DFT results

According to PET-OMAD-S (machine-learned potential), ordered Hf0.4Zr0.6N in R-3m, #166 (-0.5% uniaxial deformation along [010]) has a ΔE vs. the undeformed cell of 0.288 meV per atom and a uniaxial stress σ (positive in tension) of -1.593 GPa.
According to PBE+D3(BJ), trigonal Te in P3121 (+2.4% biaxial strain in the (0001) plane) has a computed minimum direct band gap of 0.165 eV. When unstrained Te (hexagonal, P3121) is measured, the band gap is 0.33 eV.
At the PBE+D3(BJ) level, Ir1 S2 in P-3m1, #164 shows a K_0 of 80 GPa.
According to GGA-PBEsol, In5AlN6 in R3 (remark: doubtful: the gap is so narrow that the bands may be inverted) has an electron band mass of 0.04 m_e.
At the GGA-PBE level, ordered Nb1.5Ta1.5Al in Pmm2, #25 (same cell size and shape as Nb3Mo3Al2) shows a density of states within about 0.2 eV of the Fermi energy of 1.375 states/eV per atom.
According to r2SCAN+D3(BJ), Ga4Se3S in P3m1 (+2% biaxial strain in the (0001) plane) has a computed minimum direct band gap of 0.903 eV.
According to GGA-PBE, Al6 As2 P3 Sb1 in C2, #5 (sheared by +2.4% between the [010] and [001] axes) has a directionally averaged hole effective mass (harmonic mean) of 0.279 m_e.
At the GGA-PBEsol level, C2 Hf1 W1 in P4/mmm, #123 (same cell size and shape as HfTaC2) shows a mean nearest-neighbour distance of 2.251 Å and a mean bond length between the W site and its 6 nearest neighbours of 2.258 Å.
At the GGA-PBEsol level, O6 Si2 Sn1 in C222, #21 (same cell size and shape as GeSi2O6) (remark: doubtful) shows a directionally averaged hole effective mass (harmonic mean) of 2.059 m_e.
At the PET-OMat-S (machine-learned potential) level, Ga2Al3PSb4 in R3m (-1% biaxial strain in the (0001) plane) shows a ΔE vs. the undeformed cell of 2.127 meV per atom and a direction-averaged in-plane stress σ_ip (positive for tension) of -1.211 GPa.
According to HSEsol, ordered In0.5Ga0.5N in P-4m2, #115 has a computed minimum direct band gap of 1.369 eV. In experiments on In0.5Ga0.5N (alloy, wurtzite, P63mc), the band gap is 1.75 eV (film, 295 K, optical absorption).
According to PET-MAD-S 1.6 (machine-learned potential), As2 Co1 Ni1 in P-3m1, #164 (-2.4% uniaxial deformation along [11-20]) has a ΔE vs. the undeformed cell of 4.086 meV per atom and a uniaxial stress σ (positive in tension) of -3.790 GPa.
According to MACE-MPA-0 (machine-learned potential), Nb2 O8 Ta1 V1 in P2/m, #10 ((100) biaxial strain, ε = -1%) has a volume per atom of 12.1 Å³ per atom.
According to revTPSS, antiperovskite Fe3RhN in Pm-3m, #221 has a net magnetization of 1.78 μ_B/atom. Measurements on it find a net moment of 1.66 μB/atom (from the saturation magnetisation).
According to r²SCAN, Co in Fd-3m has a net magnetization of 1.85 μ_B/atom. In experiments on Co (close-packed), the saturation moment per atom is 1.7 μB.
At the GGA-PBEsol level, C4 Hf6 N3 Nb1 in R3m, #160 ((11-20) biaxial strain, ε = -2%) shows a density of states within about 0.4 eV of the Fermi energy of 0.211 states/eV per atom, a ΔE vs. the undeformed cell of 17.41 meV per atom and a direction-averaged in-plane stress σ_ip (positive for tension) of -12.26 GPa.
According to LDA+U, Zn4S3Se in P3m1 has a computed bandgap of 1.68 eV.
According to PET-OMAD-S (machine-learned potential), a sheet of SnGeBi4Te8 (-1% uniaxial strain in its plane, at right angles to a shortest lattice vector) has a ΔE vs. the undeformed cell of 0.345 meV per atom and an in-plane uniaxial stress (+ tensile, − compressive) of -0.474 N/m.
According to GGA-PBE, Cu1 Pd3 in Pmmm, #47 has a computed bandgap of 0.00 eV.
According to GGA-PBE, L21 MnNi2Si has a net magnetization of 0.95 μ_B/atom.
According to HSE06@PBE, a two-dimensional (2D) nanosheet of Ge1 Sb2 Te4 (remark: doubtful) has an ionization potential of 5.17 eV.
At the GGA-PBE level, ordered MnHg0.5Cd0.5 in Fm-3m, #225 (+2.4% strain along the [111] axis, no transverse cell relaxation) shows a mean nearest-neighbour distance of 2.859 Å, a minimum first-shell distance around Mn of 2.859 Å and a maximum first-shell Mn–neighbour separation r_max of 2.923 Å.
According to GGA-PBEsol, C1 Ge9 in Cm, #8 ((010) biaxial strain, ε = +3%) (remark: doubtful) has a ΔE vs. the undeformed cell of 19.21 meV per atom.
At the GGA-PBE level, β-NaS in P63/mmc, #194 ((11-20) biaxial strain, ε = +1.5%) shows an electron band mass of 0.47 m_e.
At the PET-OMAD-S (machine-learned potential) level, C2 Ga1 V1 in P3m1, #156 shows a formation energy per atom of 0.46 eV per atom.
At the PET-MAD-S 1.6 (machine-learned potential) level, a two-dimensional (2D) nanosheet of Pt1 Se2 (biaxial in-plane strain ε = +1.5%) shows a lowest optical phonon frequency at Γ (imaginary shown as negative) of 160.8 cm-1.
At the DFT-LDA level, Cu1 Na1 S1 in P4/nmm, #129 (ε_biax = +3% in the (001) plane, all other strains zero) shows a ΔE vs. the undeformed cell of 11.17 meV per atom and a direction-averaged in-plane stress σ_ip (positive for tension) of 3.724 GPa.
At the HSE06@PBE level, Cl6 Mo1 in Im-3m, #229 shows a computed bandgap of 2.67 eV.
According to r2SCAN+rVV10, Ru1 S2 in Pa-3, #205 (same cell size and shape as RuSe2) has a computed minimum direct band gap of 0.891 eV. Experimentally, unstrained Ru1 S2 (Pa-3) has a smallest direct gap of 1.85 eV.
At the WC level, a two-dimensional (2D) nanosheet of S1 Se1 Ti1 (remark: doubtful: it includes the strain energy of another functional's geometry) shows a formation energy per atom of -1.29 eV per atom.
At the GGA-PBE level, Hf1 P1 Sb1 Ti1 in P-3m1, #164 (ordering with P3m1 symmetry, 10% of pairs unlike) shows a ρ of 8.094 g/cm³ and a mean nearest-neighbour distance of 2.598 Å.
At the rev-vdW-DF2 level, Ge1 Sb2 Te7 Y2 in P3m1, #156 shows an electron band mass of 0.41 m_e.